- FeMnCo2Pd8 (#162): DFT-r2SCAN density 10.49 g/cm³, mean NN distance 2.660 angstrom, a 4.756 angstrom, cell parameter along the c axis 8.724 angstrom, Pd-site bond length averaged over the 12 nearest neighbours 2.729 angstrom
- CS2 (Pbcn): RS-DDH calculated min. direct gap 5.618 eV
- Mn2MoN (#160), -2% biaxial strain in the (11-20) plane: HISS (remark: doubtful: the cells may be in different spin or electronic states, so their differences needn't come from the stated change) magnetic moment 1.22 μB per atom
- GaS (R-3m), -2% biaxial strain in the (10-10) plane: HSE06+D3 calculated E_gap 2.39 eV [expt.: GaS (3-layer polytype, R-3m): band gap = 2.55 eV (film, room-temperature photoluminescence)]